DFT results

[PET-OMat-S (machine-learned potential)] intermetallic LaHfAu2Ga2 (P-6m2, #187): bulk modulus K = 94 GPa
[SevenNet-0 (machine-learned potential)] Hf2ZrIr6Pt3 (C2/m): formation enthalpy = -0.85 eV atom⁻¹
[r²SCAN] strontium beryllium antimonide (Sr2BeSb2) (Cmc21, #36): lowest zone-centre optic mode frequency (negative when imaginary) = 50.81 1/cm
[HSEsol] AlP (P42/mnm), -3% uniaxial strain along [001]: theoretical direct gap E_g,dir = 3.027 eV; vs measured: unstrained AlP (zincblende, F-43m): smallest direct gap 3.63 eV (4 K, optical)
[r²SCAN] Zr2CO (R3m), on the lattice of Ti2CO: basal-plane ρ_e-ph at 300 K = 10.72 μΩ·cm, e-ph resistivity at 300 K (I ∥ c) = 22.76 μΩ·cm, electron-phonon coupling strength λ = 0.194, electronic mean free path ℓ at 300 K = 20.43 nm
[WC] intermetallic MnFeZn4 (P4/mmm, #123): theoretical bandgap = 0.00 eV
[GGA-PBEsol] indium aluminum phosphide (InAl5P6) (C222, #21): static refractive index n(0) averaged over directions = 2.953
[SevenNet-l3i5 (machine-learned potential)] intermetallic Au2Pd3In (P-6m2, #187): second-order elastic constant C44 = 16.51 GPa, polycrystalline Poisson's ratio ν (Hill average) = 0.426, longitudinal wave velocity of the polycrystalline aggregate = 3.362 km/s, transverse acoustic velocity v_T in polycrystalline form = 1.203 km/s, elastic Debye temperature θ_D = 156.3 K
[PET-MAD-S 1.6 (machine-learned potential)] calcium copper selenide (CaCu2Se2) (C2/m, #12): maximum zone-centre phonon frequency ω_max of the modelled cell = 222.1 1/cm
[HSE] CdGa4P4Se (R3m, #160), under +3.6% shear between [1-100] and [11-20]: theoretical direct gap E_g,dir = 1.955 eV, E_strained − E_unstrained = 4.388 meV per atom, shear stress = 1.792 GPa
[GGA-PBEsol] Co2FeAl (P4/mmm): D(E) averaged from about 0.2 eV below to about 0.2 eV above E_F = 0.402 states/eV per atom, average band velocity magnitude at E_F = 3.948 10⁵ m/s, spin polarization near E_F = 16.91 %, modulus of rigidity (Hill average) = 107.1 GPa, VRH-averaged elastic modulus E = 273.6 GPa, second-order elastic constant C11 = 372.1 GPa
[r²SCAN+rVV10] barium magnesium silicide (BaMgSi3) (I-4m2, #119): theoretical bandgap = 0.00 eV
[HSE] hexagonal CdS, under uniaxial strain of +2% in the [0001] direction, other dimensions fixed: theoretical bandgap = 2.13 eV; vs measured: unstrained CdS (greenockite, P63mc): band gap 2.4 eV
[DD-RSH-CAM] barium selenide (BaSe) (P63/mmc, #194): theoretical direct gap E_g,dir = 3.373 eV; vs measured: BaSe (phase not stated): smallest direct gap 3.66 eV (2 K, at X)
[r²SCAN] ZnC4H4O4 (C2): cell volume per atom = 10.5 A^3/atom; vs measured: volume 10.35 Å³/atom (293 K, diffraction)
[SCAN] intermetallic Ni2CuAl5 (Pm, #6) (remark: doubtful: it includes the strain energy of another functional's geometry): formation enthalpy = -0.37 eV atom⁻¹